In experiments on BN (P63/mmc) at ambient pressure, the thermal conductivity is 4.8 W/(m K) (along c, 295 K, time-domain thermoreflectance). r-BN (space group R3m) (at 1.5 GPa) was studied in rev-vdW-DF2 (remark: doubtful: two programs disagree under rev-vdW-DF2), where its κ_L,c(300 K) equals 12.59 W/(m K).
CdZnSe2 (space group P63mc) was studied in r²SCAN (remark: doubtful), where its κ_L,c(300 K) equals 4.819 W/(m K).
Within r²SCAN+D3(BJ), 1T-HfSe₂ (-1.2% (0001) biaxial strain) (remark: doubtful) is found to have a κ_L,c(300 K) of 1.880 W/(m K).
Within r²SCAN, In2Ga2Al3P7 (space group R3m) (remark: doubtful) is found to have a κ_L,c(300 K) of 16.67 W/(m K).
Within PBEsol, InSc3O6 (space group R-3) (remark: doubtful) is found to have a κ_L,c(300 K) of 6.802 W/(m K).
ZnSiN2 (space group R-3m) (at 6 GPa) was studied in PBEsol (remark: doubtful), where its κ_L,c(300 K) equals 7.861 W/(m K).
Within r²SCAN, BiIn₂Sb (space group P4̄m2) is found to have a κ_L,c(300 K) of 6.175 W/(m K).
NaScTe₂ (space group P3̄m1) was studied in PBEsol (remark: doubtful: two programs disagree under PBEsol), where its κ_L,c(300 K) equals 1.555 W/(m K).
BeS (space group P3̄m1) was studied in r²SCAN+D3(BJ) (remark: doubtful: two programs disagree under rev-vdW-DF2), where its κ_L,c(300 K) equals 3.740 W/(m K).
Measurements on MoTe2 (P63/mmc) find a thermal conductivity of 2.5 W/(m K) (single crystal, along c, 300 K, TDTR). Within r²SCAN+rVV10, 2H-MoTe2 (space group P63/mmc) (remark: doubtful: two programs disagree under rev-vdW-DF2) is found to have a κ_L,c(300 K) of 2.475 W/(m K).
InGaAl6N8 (space group P3m1) was studied in PBEsol (remark: doubtful: two programs disagree under PBEsol), where its κ_L,c(300 K) equals 27.34 W/(m K).
Within PBEsol, AlBN₂ (space group R3m) (at 1.5 GPa) (remark: doubtful) is found to have a κ_L,c(300 K) of 42.75 W/(m K).
AlCu₂S₄Tl (space group I4̄2m) was studied in r²SCAN (remark: doubtful), where its κ_L,c(300 K) equals 4.605 W/(m K).
CdHgSe₂ (space group P3m1) (2/2 superlattice) was studied in PBEsol (remark: doubtful: two programs disagree under PBEsol), where its κ_L,c(300 K) equals 1.138 W/(m K).
Experimentally, Al0.5Ga0.5As (alloy, F-43m) has a thermal conductivity of 11 W/(m K) (alloy). AlAs₂Ga (space group P3m1) was studied in PBEsol (remark: doubtful: two programs disagree under PBEsol), where its κ_L,c(300 K) equals 30.39 W/(m K).
BiGaO₃ (space group R3c) was studied in PBEsol (remark: doubtful), where its κ_L,c(300 K) equals 4.856 W/(m K).